Computed values

Cs2SiCl6 (Fm-3m, no. 225) was studied in r²SCAN (remark: without LO-TO splitting), where its highest phonon wavenumber at q = 0 (without LO–TO splitting) equals 397 1/cm.

Re2CoZn (P4mm, no. 99) was studied in r²SCAN, where its density of electronic states g(E) within roughly 0.2 eV on either side of the Fermi level equals 0.595 states/eV per atom, its ⟨vF⟩ equals 3.263 10⁵ m/s, its near-EF spin polarization equals 21.23 % and its maximum local spin moment equals 1.599 μ_B.

VPd2Cu (P4/mmm, no. 123) was studied in SevenNet-l3i5 (machine-learned potential), where its elastic constant C44 equals 60.74 GPa, its Poisson's ratio (Voigt–Reuss–Hill average) equals 0.356, its polycrystalline longitudinal sound velocity equals 4.501 km/s, its vt (polycrystal) equals 2.126 km/s and its Debye temperature from elastic wave velocities equals 295.6 K.

Within GGA-PBEsol, Cd3Zn4Se7 (R3m, no. 160) is found to have a cell volume per atom of 25 Å3/atom.

Within r²SCAN, Rh6Cu3Sn2Si (Immm) is found to have a cell volume per atom of 14 Å3/atom.

Ru2C (Pnnm, no. 58) was studied in OFR2, where its cell volume per atom equals 11 Å3/atom.

Sr2TiGeO6 (Fm-3m, no. 225) was studied in r²SCAN (remark: doubtful), where its electron effective mass m* equals 1.65 mₑ.

Measurements on Fe3Si (Fm-3m) find a volume of 11.24 Å³/atom (diffraction). Within MACE-MPA-0 (machine-learned potential), Fe3Si (I4/mmm) is found to have a cell volume per atom of 11 Å3/atom.

tellurantimony (Sb2Te3) (-1.6% uniaxial strain along [1-100]) was studied in MACE-MPA-0+D3(BJ) (machine-learned potential), where its E(ε) − E(0) equals 0.901 meV/atom and its applied uniaxial stress (σ > 0 for tension) equals -0.568 GPa.

SrGeSO6 (P312, no. 149) was studied in rMGGAC, where its electron effective mass m* equals 0.53 mₑ.

MnTe (Cmc21, no. 36) (+2.4% biaxial strain in the (100) plane, other dimensions held) was studied in AM05+U, where its magnetization M equals 0.0 μB/atom.

Within GGA-PBEsol, TeSO6 (R-3, no. 148) (on the lattice of TeSeO6) is found to have a softest optical mode frequency at q = 0 (negative if unstable) of 182.6 1/cm.

Within HSE, ordered MgYCuAs1.5P0.5 (Cm, no. 8) is found to have an E_form of -1.0 eV per atom.

SO3 (P21/c, no. 14) (+1% biaxial strain in the (010) plane) was studied in PET-OMAD-S+D3(BJ) (machine-learned potential), where its E(ε) − E(0) equals 0.177 meV/atom and its mean in-plane normal stress in the tension-positive convention equals 0.195 GPa.

ordered Cs0.5K0.5MgSb0.25As0.75 (I4mm, no. 107) (-0.75% biaxial strain in the (001) plane) was studied in PBEsol+D3(BJ), where its E(ε) − E(0) equals 0.609 meV/atom and its mean in-plane normal stress in the tension-positive convention equals -0.467 GPa.

Cs3TaO2S2 (Imm2, no. 44) (at 2 GPa) was studied in r²SCAN, where its cell volume per atom equals 31 Å3/atom.

Within rev-vdW-DF2, NiAlGe (F-43m, no. 216) (+0.8% uniaxial strain along [110]) is found to have a density of electronic states g(E) within roughly 0.2 eV on either side of the Fermi level of 0.357 states/eV per atom, a ⟨vF⟩ of 8.663 10⁵ m/s, an E(ε) − E(0) of 0.396 meV/atom and an applied uniaxial stress (σ > 0 for tension) of 1.057 GPa.

Within DFT-LDA, O3-NaCoO2 (R-3m, no. 166) (-2% biaxial strain in the (0001) plane) is found to have a cell volume per atom of 9 Å3/atom.

Within r2SCAN+SOC, ordered Mg0.25Cd0.75ZnZr (I4mm, no. 107) is found to have a density of electronic states g(E) within roughly 0.4 eV on either side of the Fermi level of 0.508 states/eV per atom and a ΔH_mix relative to MgZrZn (P4/nmm) and CdZrZn (P4/nmm) of -14.10 meV/atom.

BaPtGa3 (I4mm, no. 107) was studied in GGA-PBEsol, where its elastic constant C33 equals 116.6 GPa, its elastic constant C44 equals 37.47 GPa, its Poisson's ratio (Voigt–Reuss–Hill average) equals 0.312, its polycrystalline longitudinal sound velocity equals 3.665 km/s, its vt (polycrystal) equals 1.916 km/s and its Debye temperature from elastic wave velocities equals 230.3 K.

Co2FeAl (Fm-3m) (-1.2% uniaxial strain along [001]) was studied in r²SCAN, where its cell volume per atom equals 11 Å3/atom.

Within mBEEF, TiHfZr2 (P4/mmm) is found to have an E_form of 0.1 eV per atom.

InAsS3 (Cmc21, no. 36) was studied in HSE06+D3(BJ), where its computed direct band gap equals 2.007 eV and its direction-averaged hole mass mh (harmonic mean) equals 0.574 mₑ.

In experiments on InTe (tetragonal TlSe-type, I4/mcm), the band gap is 0.4 eV (77 K, scanning tunnelling spectroscopy). Within HSE06+D3(BJ), InTe (C2/m, no. 12) is found to have a computed direct band gap of 1.333 eV.

Within r2SCAN+D3(BJ), TiPtS3Te (P3m1, no. 156) (on the lattice of ZrPtS3Te) (remark: without LO-TO splitting) is found to have a highest phonon wavenumber at q = 0 (without LO–TO splitting) of 309 1/cm.

Pd2Cu (P63/mmc, no. 194) was studied in GGA-PBEsol, where its ρab (phonon-limited, 300 K) equals 5.538 micro-ohm cm, its phonon-limited resistivity along the c axis at 300 K equals 7.885 micro-ohm cm, its electron-phonon coupling constant λ equals 0.208 and its mean free path of electrons at 300 K equals 12.66 nm.

Within revM06, Fr2NbSeI5 (I4mm) is found to have a computed energy band gap of 3.2 eV.

Within GGA-PBEsol, FeGe2 (I4/mcm) (-2.4% uniaxial strain along [001]) is found to have a cell volume per atom of 14 Å3/atom.

Within GGA-PBEsol, Rb2LiAlH6 (P-3m1, no. 164) is found to have an E_form of -0.3 eV per atom.

Sn2CGe (P63mc) was studied in r2SCAN+SOC, where its computed energy band gap equals 0.0 eV.

Within HSEsol, ordered In0.25Al0.75N (P3m1, no. 156) (+0.8% biaxial strain in the (0001) plane) is found to have a computed direct band gap of 2.584 eV.

In2Ga3P3S3 (Pmm2, no. 25) was studied in MACE-MPA-0 (machine-learned potential) (remark: without LO-TO splitting), where its highest phonon wavenumber at q = 0 (without LO–TO splitting) equals 363 1/cm.